First-principles data

We ran HSE06 on chalcopyrite MgSiAs2 (under an applied pressure of 0.5 GPa) and found that its calculated smallest direct gap is 1.790 eV. In experiments on MgSiAs2 (I-42d) at ambient pressure, the band gap is 1.83 eV.

When BaHgSbH (P4/nmm) (keeping the BaHgAsH lattice) is calculated with PBEsol (remark: without LO-TO splitting), the highest zone-center phonon frequency is 798 cm⁻¹.